Calculated properties

[PBE] Na₅LiS₆ [Amm2, no. 38], (001)-plane biaxial strain: -2.25%: theoretical lowest direct band-gap energy E_dir = 1.653 eV
[SevenNet-0 (machine-learned potential)] La₂MnCoSi₂ [P-4m2, no. 115], (001)-plane biaxial strain: -1%: volume per atom = 20.4 Å^3/atom
[PBE] L10 NiFe [P4/mmm], at 6 GPa: DOS near EF (about ±0.2 eV) = 0.633 states/eV per atom, average band velocity magnitude at EF = 4.667 10⁵ m/s, spin polarisation in the vicinity of the Fermi level = -35.54 %, maximum spin magnetic moment on a single atom = 2.576 μB [experiment: Fe0.5Ni0.5 (alloy, Fm-3m) at ambient pressure: ordered moment 2.6 μB (for Fe, neutron diffraction and magnetometry)]
[r²SCAN0] AgCuCr2O4 [C2/m], +6.75% shear strain between [100] and [010]: maximum spin magnetic moment on a single atom = 2.914 μB
[r2SCAN] LaZn [Pm-3m, no. 221]: c44 = 36.82 GPa, isotropic Poisson ratio (VRH) = 0.268, longitudinal sound velocity vl (polycrystalline) = 3.659 km s⁻¹, polycrystalline shear wave velocity = 2.061 km s⁻¹, Debye characteristic temperature from elastic data = 229.0 K
[PET-MAD-S 1.6 (machine-learned potential)] C3Si [P3m1]: E_f = 0.40 eV per atom
[r2SCAN] ferrite (Fe), +3% (001) biaxial strain, out-of-plane dimension fixed: DOS near EF (about ±0.2 eV) = 0.782 states/eV per atom, average band velocity magnitude at EF = 4.326 10⁵ m/s, spin polarisation in the vicinity of the Fermi level = -68.06 %, maximum spin magnetic moment on a single atom = 2.723 μB [experiment: unstrained Fe (bcc, Im-3m): ordered moment 2.2 μB (for Fe, 0 K, neutron diffraction)]
[r2SCAN] Mg₂PbSi [P6₃/mmc, no. 194]: volume per atom = 24.6 Å^3/atom
[PET-MAD-S 1.6 (machine-learned potential)] MgCd₂Zn₃O₆ [C222, no. 21]: volume per atom = 13.1 Å^3/atom
[PET-OMAD-S (machine-learned potential)] As₃Sb [Pm, no. 6] (remark: without LO-TO splitting): maximum zone-center phonon frequency (no LO-TO splitting) = 211 cm^-1
[LDA] Nb₂CN [R-3m, no. 166], (0001)-plane biaxial strain: +1.2%: DOS near EF (about ±0.2 eV) = 0.440 states/eV per atom, energy difference ΔE with respect to the unstrained lattice = 4.734 meV per atom, mean in-plane stress (negative in compression) = 6.054 GPa
[PBEsol] GdRh₃B [Pm-3m, no. 221], [110]–[001] shear strain: +1.5%: net magnetic moment μ = 1.40 Bohr magnetons per atom [experiment: unstrained GdRh3B (cubic perovskite, Pm-3m): saturation moment per atom 1.384 μB (powder, in a saturating field, SQUID magnetometry)]